At the DFT (PBEsol) level, Ge substituting for Ga in InGaAl2N4 [P-42m] (under +1% of biaxial strain in the (001) plane, 1 in 4) shows a length of lattice vector a of 4.607 Å, a cell length c of 4.515 Å, a mean dopant–neighbour distance over the 4 closest atoms of 1.916 Å and a relative variation of the volume per atom of 0.518 %.
At the DFT (PBEsol) level, Ga₂AlP₂Sb [#44] (-2.25% (001) epitaxial strain, {001} in tetragonal indexing) shows a length of lattice vector a of 3.920 Å, a lattice constant b of 3.922 Å and a cell length c of 17.40 Å.
According to DFT (r2SCAN), SrS₂ [#140] has a length of lattice vector a of 6.127 Å and a cell length c of 7.685 Å. Experiment gives it a = 6.095, c = 7.616 Å (cell quoted from ICSD entry 642).
According to DFT (PBE), the Bi(W) defect in Ta₃WN₄ [#187] (site fraction 1/4) has a length of lattice vector a of 2.970 Å, a cell length c of 11.68 Å, a mean dopant–neighbour distance over the 6 closest atoms of 2.408 Å and a relative variation of the volume per atom of 3.301 %.
According to DFT (PBE), ordered AlP₀.₅Sb₀.₅ [#160] has a length of lattice vector a of 4.139 Å and a cell length c of 20.39 Å.
According to DFT (PBEsol), PtPdSi [#189] has a length of lattice vector a of 6.415 Å, a cell length c of 3.584 Å, a density of 12.86 g/cm3, an avg. NN distance rNN of 2.439 Å and a separation of the closest pair of atoms of 2.379 Å.
According to DFT (PBEsol), the Al(Si) defect in willemite-II Si₃N₄ (16.7% Al doping) has a length of lattice vector a of 6.521 Å, a mean dopant–neighbour distance over the 4 closest atoms of 1.838 Å and a relative variation of the volume per atom of 3.099 %.
According to rev-vdW-DF2, SnSb₂Te₄ [#166] has a length of lattice vector a of 4.366 Å, a cell length c of 41.51 Å, a density of 6.343 g/cm3, an avg. NN distance rNN of 3.084 Å and an average interlayer distance d of 13.84 Å. Experimentally, it has a = 4.296, c = 41.542 Å (powder X-ray diffraction at room temperature) and a density of 6.493 g/cm³ (trigonal, calculated from lattice parameters).
At the DFT (PBEsol) level, TlAlSSe [R3m] shows a length of lattice vector a of 3.653 Å and a cell length c of 22.59 Å.
At the DFT (r2SCAN) level, the S(P) defect in Al₃PAs₂ [#119] (site fraction 1/5) shows a length of lattice vector a of 3.951 Å, a cell length c of 16.84 Å, a mean dopant–neighbour distance over the 4 closest atoms of 2.450 Å and a relative variation of the volume per atom of -0.544 %.
At the DFT (PBEsol) level, Li₂BiNbO₆ [#146] shows a length of lattice vector a of 5.220 Å, a cell length c of 14.01 Å, a density of 6.207 g/cm3, an avg. NN distance rNN of 1.969 Å and an average bond length from Bi to its 6 closest atoms of 2.111 Å.
At the DFT (r2SCAN) level, Ti3W3Ir2 [Pmm2] shows a length of lattice vector a of 4.936 Å, a lattice constant b of 5.041 Å and a cell length c of 4.975 Å.
At the DFT (PBE) level, the Sn(Si) defect in MgSiO₃ [#155] (site fraction 1/8) shows a length of lattice vector a of 4.951 Å, a cell length c of 13.08 Å, a mean dopant–neighbour distance over the 6 closest atoms of 2.063 Å and a relative variation of the volume per atom of 3.729 %.
According to DFT (r2SCAN), elpasolite K₂NaAlF₆ has a length of lattice vector a of 8.070 Å. In experiments on it, a = 8.116 Å (diffraction).
According to DFT (PBEsol), NbSiAs [#129] has a length of lattice vector a of 3.475 Å and a cell length c of 7.876 Å. Experimentally, it has a = 3.491, c = 7.899 Å (diffraction).
According to DFT (PBE), Si substituting for N in Al3NO3 [R-3m] (1 in 4) has a length of lattice vector a of 5.757 Å, a cell length c of 14.77 Å, a mean dopant–neighbour distance over the 4 closest atoms of 2.256 Å and a relative variation of the volume per atom of 7.541 %.
At the DFT (PBE) level, LiCl [P3m1] shows a length of lattice vector a of 3.923 Å and a cell length c of 6.276 Å.
According to DFT (r2SCAN), the B(N) defect (next to 6 Zr) in Hf₂Zr₂CN₃ [#160] (site fraction 1/12) has a length of lattice vector a of 3.259 Å, a cell length c of 31.92 Å, a mean dopant–neighbour distance over the 6 closest atoms of 2.321 Å and a relative variation of the volume per atom of 1.266 %.
According to DFT (PBEsol), the Lu(La) defect in LaIr₃Ge₂ [#191] (site fraction 1/6) has a length of lattice vector a of 5.601 Å, a cell length c of 3.815 Å, a mean dopant–neighbour distance over the 20 closest atoms of 3.358 Å and a relative variation of the volume per atom of -0.702 %.
At the DFT (r2SCAN) level, Y2CuGa8 [Cmmm] shows a length of lattice vector a of 6.069 Å, a lattice constant b of 6.083 Å and a cell length c of 10.90 Å.
At the DFT (r2SCAN) level, wurtzite GaSb [#186] shows a length of lattice vector a of 4.323 Å and a cell length c of 7.132 Å.
According to DFT (PBE), Ge₂COS [#9] has a length of lattice vector a of 9.795 Å, a lattice constant b of 6.495 Å, a cell length c of 5.751 Å, a density of 3.730 g/cm3, an avg. NN distance rNN of 1.929 Å and a conventional unit cell angle β of 92.05 °.
At the DFT (r2SCAN) level, N substituting for O (next to 3 Al) in ScIn2AlO6 [P-6m2] (1 in 18) shows a length of lattice vector a of 3.367 Å, a cell length c of 12.15 Å, a mean dopant–neighbour distance over the 3 closest atoms of 1.976 Å and a relative variation of the volume per atom of 0.573 %.
At the DFT (PBE) level, ordered NiGe₀.₅Si₀.₅ [#25] shows a length of lattice vector a of 3.205 Å, a lattice constant b of 3.266 Å, a cell length c of 4.802 Å, a density of 7.206 g/cm3, an avg. NN distance rNN of 2.368 Å and a separation of the closest pair of atoms of 2.336 Å.
According to DFT (PBEsol), a (0001)-oriented film of Sb (~15 Å thick) has a length of lattice vector a of 4.327 Å, an avg. NN distance rNN of 2.924 Å and a thickness between the outermost atoms of 12.62 Å.
According to DFT (PBE), Al₂GaAs₃ [#1] has a length of lattice vector a of 4.048 Å, a lattice constant b of 7.785 Å, a cell length c of 9.655 Å, a density of 4.094 g/cm3, an avg. NN distance rNN of 2.478 Å and an average bond length from Al to its 4 closest atoms of 2.480 Å.
According to DFT (PBEsol), the P(O) defect (next to 1 Al and 2 Ga) in GaAlO₃ [#8] (16.7% P doping) has a length of lattice vector a of 14.72 Å, a lattice constant b of 2.898 Å, a cell length c of 5.484 Å, a mean dopant–neighbour distance over the 3 closest atoms of 2.465 Å and a relative variation of the volume per atom of 16.97 %.
At the DFT (PBE) level, Cs2ZrPAs [Immm] shows a length of lattice vector a of 5.174 Å, a lattice constant b of 5.330 Å, a cell length c of 15.00 Å, a density of 3.715 g/cm3, an avg. NN distance rNN of 2.982 Å and a separation of the closest pair of atoms of 2.587 Å.
According to DFT (r2SCAN), Cu substituting for Cd (site 1 of 4) in Cd6SSe5 [R3] (1 in 12) has a length of lattice vector a of 7.379 Å, a cell length c of 20.93 Å, a mean dopant–neighbour distance over the 4 closest atoms of 2.408 Å and a relative variation of the volume per atom of -2.871 %.
According to DFT-LDA, the I(Se) defect in ordered Cd₀.₅Zn₀.₅S₀.₅Se₀.₅ [#160] (site fraction 1/7) has a length of lattice vector a of 4.063 Å, a cell length c of 19.88 Å, a mean dopant–neighbour distance over the 4 closest atoms of 2.825 Å and a relative variation of the volume per atom of 3.705 %.
At the DFT (PBEsol) level, ordered SnS₁.₂₅Se₀.₇₅ [#8] shows a length of lattice vector a of 12.75 Å, a lattice constant b of 7.540 Å, a cell length c of 7.367 Å and a conventional unit cell angle β of 124.6 °.
At the DFT (r2SCAN) level, BN [#216] shows a length of lattice vector a of 3.613 Å, a density of 3.494 g/cm3, an avg. NN distance rNN of 1.565 Å and a separation of the closest pair of atoms of 1.565 Å. Measurements on BN (F-43m) find a = 3.615 Å (zincblende, 298 K) and a density of 3.47 g/cm³ (cubic, 298 K).